DFT results

| crystal | space group | system | method | remark | result | experiment |
|---|---|---|---|---|---|---|
| Nb2O5 | Pmm2 | +1% biaxial strain in the (010) plane | PBEsol | - | calculated smallest direct gap 2.075 eV | unstrained Nb2O5 (orthorhombic T-phase, Pbam): band gap = 3.42 eV (powder, UV-vis spectroscopy) |
| In2NP | P3m1 | -0.8% biaxial strain in the (10-10) plane | r2SCAN | - | unit cell dimension c 6.326 angstrom; density ρ 5.640 g/cm^3; mean distance to the closest neighbouring atom 2.268 angstrom; d_min(N–first shell) 2.166 angstrom; longest N bond length in the first coordination shell 2.301 angstrom; relative change in the (10-10) interplanar spacing 0.743 % | - |
| Os | P63/mmc | +1% uniaxial strain along [11-20] | PBEsol | - | V/N 14.0 Å^3/atom | unstrained Os (P63/mmc): volume = 13.99 Å³/atom (diffraction) |
| α-GeTe | R3m | -1.6% biaxial strain in the (10-10) plane | HSE06 | - | calculated VBM–CBM gap 0.46 eV | unstrained GeTe (R3m): optical gap = 0.8 eV (crystalline, approximate absorption edge, probably Burstein-shifted above the true gap) |
| Ir2RhNiAl4 | P4mm | - | SevenNet-0 (machine-learned potential) | - | formation enthalpy -0.91 eV per atom | - |
| MgZrO3 | C2/m | - | SevenNet-0 (machine-learned potential) | - | formation enthalpy -2.91 eV per atom | - |
| Hf2Zr3CN4 | I4mm | +2% uniaxial strain along [110] | PET-OMat-S (machine-learned potential) | - | V/N 12.3 Å^3/atom | - |
| HgPbSe2 | P4/mmm | - | PBEsol | without LO-TO splitting | maximum zone-center phonon frequency (no LO-TO splitting) 127 cm-1 | - |
| NaCl-type LiH | - | -2.4% biaxial strain in the (111) plane | PBE | - | V/N 7.8 Å^3/atom | unstrained LiH (Fm-3m): volume = 8.16 Å³/atom (diffraction) |
| GeS | R3m | -2% biaxial strain in the (0001) plane | rev-vdW-DF2 | without LO-TO splitting | maximum zone-center phonon frequency (no LO-TO splitting) 220 cm-1 | - |
| KAgF3 | I4/mcm | - | PBE | - | formation enthalpy -1.87 eV per atom | - |
| AgInClBr | Amm2 | -0.5% uniaxial strain along [100] | rev-vdW-DF2 | - | longest Ag bond length in the first coordination shell 2.856 angstrom | - |
| calcite-type NaNO3 | - | - | HSE06@PBE | - | calculated smallest direct gap 5.499 eV | - |
| Ga3AlP4 | Amm2 | -1% biaxial strain in the (001) plane | PET-OMAD-S (machine-learned potential) | - | V/N 20.0 Å^3/atom | - |
| Mn2GaAl2Ge | P4mm | +1.6% biaxial strain in the (001) plane, other dimensions held | PBE | doubtful | strain energy 5.898 meV atom⁻¹ | - |
| MnNiB2P2 | Pm | +2.4% biaxial strain in the (010) plane | PBEsol | - | density of states within about 0.2 eV of the Fermi energy 0.416 states/eV per atom; spin polarization near the Fermi level -11.36 %; max. atomic spin moment ms 1.524 Bohr magnetons; strain energy 12.76 meV atom⁻¹; mean in-plane stress σ∥ (positive = tensile) 7.856 GPa | - |